DFT results

1. Ta<sub>4</sub>Te<sub>5</sub>Se<sub>3</sub> in Cm, #8: rVV10 energy of formation -0.40 eV/atom
2. AlGaInP<sub>3</sub> in P3m1, #156: M06-2X calculated smallest direct gap 4.608 eV
3. BaAsH in R3m, #160, constrained to the BaPH lattice: HSE06 hybrid DFT calculated smallest direct gap 1.770 eV
4. Sc<sub>2</sub>Se<sub>3</sub> in Pnma, #62, (001) in-plane biaxial strain of +3%: r2SCAN meta-GGA energy relative to the unstrained cell 15.44 meV/atom, mean in-plane stress, positive in tension 3.676 GPa
5. LaNiCu2 in R-3m, on the lattice of SrNiCu2: SCAN density of states within about 0.2 eV of the Fermi level 0.831 states/eV per atom, mean Fermi velocity 2.741 10⁵ m/s
6. B1 AlN, -1.6% [111] uniaxial strain: WC calculated smallest direct gap 5.808 eV; vs experiment: AlN (F-43m): smallest direct gap = 5.93 eV (film, spectroscopic ellipsometry)
7. Pd<sub>4</sub>BaO<sub>8</sub> in R-3m, #166: r2SCAN meta-GGA energy of formation -0.84 eV/atom
8. InGeSb in R-3m, #166: HSE06 hybrid DFT density of states within about 0.2 eV of the Fermi level 0.098 states/eV per atom
9. Li<sub>3</sub>SbS<sub>4</sub> in P-43m, #215, under biaxial strain of +1% in the (001) plane, other dimensions fixed: r2SCAN meta-GGA static permittivity 6.7
10. Na<sub>3</sub>PoF in Pm-3m, #221: PET-MAD-S 1.6 (machine-learned potential) volume 21.2 Å³/atom
11. LaNbO4 in I41/amd: MACE-MPA-0+D3(BJ) (machine-learned potential) energy of formation -3.22 eV/atom
12. Au<sub>5</sub>Co in Cmmm, #65: r²SCAN+rVV10 (remark: not the ground state) energy of formation 0.07 eV/atom